DFT results

Within r²SCAN, LiSb2 (P4/mbm) is found to have a V/N of 24.0 Å3/atom. ReAlSi (I4mm) was studied in r²SCAN, where its V/N equals 13.5 Å3/atom. Within r²SCAN, SrRhPb3 (I4mm) is found to have a V/N of 28.5 Å3/atom. Within r²SCAN+D4, ThTe2I2 (C2/m) is found to have a V/N of 41.0 Å3/atom. Experiment gives it a volume of 39.44 Å³/atom (diffraction). Within r²SCAN, Li2MgSiS4 (Pnma) is found to have a V/N of 18.0 Å3/atom. Within r²SCAN+rVV10, Bi2SnSe4 (R-3m) is found to have a V/N of 28.4 Å3/atom. Ce2CoRh3 (R-3m) was studied in GGA-PBE, where its V/N equals 17.3 Å3/atom. Within r²SCAN, Cs2PoSeS (C2/m) is found to have a V/N of 37.1 Å3/atom.